We ran SevenNet-0 (machine-learned potential) on H$_2$Hf$_2$Pt in I4/mmm, No. 139 (remark: without LO-TO splitting) and found that its highest zone-center phonon is 779 cm-1.
We ran WC on KLaTe$_2$ in R3m, No. 160 and found that its hole mass (harmonic mean over directions) is 0.551 m_e.
We ran DFT-HSE06 on MnGa4 in Im-3m (at 4 GPa) and found that its computed band gap is 0.00 eV. When MnGa4 (Im-3m) at ambient pressure is measured, the band gap is 0 eV (a metal, no gap).
When As$_2$Ir$_2$Sr in I4/mmm, No. 139 is calculated with DFT-r2SCAN, the density of states within about 0.2 eV of the Fermi level is 0.401 states/eV per atom.
When Co$_2$HfSc$_3$ in Fmm2, No. 42 is calculated with optB88-vdW (remark: doubtful: it includes the strain energy of another functional's geometry), the energy of mixing from Sc2Co and Hf2Co in the I4/mcm structure is 16.65 meV/atom.
We ran DFT-PBEsol on AgCu$_5$O$_2$ in Cm, No. 8 and found that its shear modulus (Hill average) is 24.62 GPa, its Young's modulus (Hill average) is 69.28 GPa, its highest zone-centre vibration of the computed cell is 561.2 cm⁻¹, its Poisson's ratio (Hill average) is 0.407, its longitudinal speed of sound in a polycrystal is 4.381 km/s and its transverse speed of sound in a polycrystal is 1.735 km/s.
We ran DFT (LDA) on MgLa2ZrO6 in R-3 (remark: doubtful) and found that its electron effective mass is 1.40 m_e.
When LiAgS in Cmme is calculated with MACE-MPA-0 (machine-learned potential), the formation energy is -0.73 eV/atom.
We ran HSEsol on IrPt in Pmma, No. 51 and found that its volume is 14.4 Å³/atom.
When HgHfF6 in R-3 is calculated with DFT-r2SCAN (remark: doubtful: it relaxed to a cell whose proportions differ from the given one's by over 8%), the bulk modulus is 15 GPa.
When ordered In$_{0.5}$Ga$_{0.5}$P$_{0.5}$Sb$_{0.5}$ in Pmm2, No. 25 (-1.5% uniaxial strain parallel to [100]) is calculated with CHGNet 0.3.0 (machine-learned potential) (remark: doubtful: it relaxed to a cell whose proportions differ from the given one's by over 8%), the energy relative to the unstrained cell is 0.556 meV/atom and the uniaxial stress, positive in tension is -0.401 GPa.
When TaCoGe in P4/nmm (+1.5% uniaxial strain along [001]) is calculated with DFT-r2SCAN, the mean transverse strain is -0.497 %.
When Pb3ZnSeTe3 in Pm is calculated with DFT-r2SCAN, the hole mass (harmonic mean over directions) is 0.572 m_e.
When AlLiO$_2$ in R$\bar{3}$m, No. 166 is calculated with DFT-r2SCAN, the formation energy is -2.79 eV/atom. When AlLiO2 (P41212) is measured, the formation enthalpy is -1190 kJ/mol (298 K, Kubaschewski's thermochemical tables).
When AlGaPbS$_4$ in P4/nbm, No. 125 is calculated with DFT-HSE06, the computed smallest direct gap is 2.895 eV.
When AgAu in P4/nmm, No. 129 is calculated with HSE03+SOC (remark: doubtful), the mean Fermi velocity is 11.91 10⁵ m/s.
We ran HSE12s on Cu$_2$FeO$_6$Sr$_3$ in C2/m, No. 12 (remark: doubtful) and found that its volume is 13.3 Å³/atom.
When CaMg2Te3 in P-3m1 is calculated with WC (remark: doubtful: it includes the strain energy of another functional's geometry), the formation energy is -1.10 eV/atom.
When Al$_2$W in Cmcm, No. 63 is calculated with MS-B86bl, the formation energy is -0.08 eV/atom.
When LuNbO$_4$ in P4/nbm, No. 125 is calculated with SevenNet-l3i5 (machine-learned potential), the formation energy is -3.11 eV/atom.
We ran EAM (force field) on Al$_2$Cu$_3$PdZr$_2$ in P3m1, No. 156 and found that its lowest optical phonon at the zone centre (negative if imaginary) is 80.01 cm⁻¹.
We ran DFT-r2SCAN on SrMoIr in P4/nmm and found that its volume is 24.2 Å³/atom.
When MgIn2GeN4 in I-42m is calculated with PET-OMat-S (machine-learned potential), the bulk modulus is 129 GPa.
When HV in Cccm, No. 66 is calculated with DFT-r2SCAN, the transverse speed of sound in a polycrystal is 3.601 km/s and the elastic Debye temperature is 604.8 K.